{"compound": "GaIn₃Se₄", "space_group": "P3m1", "system": "-2% biaxial strain in the (0001) plane", "method": "PBE+D3(BJ)", "mean atomic volume [Å^3/atom]": 27.4}
{"compound": "VTa₅N₆", "space_group": "Cm", "method": "DFT (PBEsol)", "mean atomic volume [Å^3/atom]": 10.9}
{"compound": "BaSiO₂S", "space_group": "P4/mmm", "system": "at 10 GPa", "method": "DFT-LDA", "mean atomic volume [Å^3/atom]": 13.1}
{"compound": "IrCoSi4", "space_group": "P4/mmm", "method": "SevenNet-l3i5 (machine-learned potential)", "remark": "doubtful: it relaxed to a cell whose proportions differ from the given one's by over 8%", "mean atomic volume [Å^3/atom]": 13.9}
{"compound": "silicon carbide", "space_group": "Imm2", "measured": "SiC (R3m): volume 10.36 Å³/atom (diffraction)", "method": "DFT-LDA", "mean atomic volume [Å^3/atom]": 12.3}
{"compound": "SnIn₂CuO₆", "space_group": "P6̄m2", "method": "DFT (r2SCAN)", "mean atomic volume [Å^3/atom]": 12.6}
{"compound": "HfZrSiO₆", "space_group": "P2", "system": "at 1 GPa", "method": "DFT (PBEsol)", "mean atomic volume [Å^3/atom]": 20.5}
{"compound": "SnZnCdO₄", "space_group": "Pmc2₁", "system": "at 8 GPa", "method": "DFT (PBE)", "mean atomic volume [Å^3/atom]": 11.7}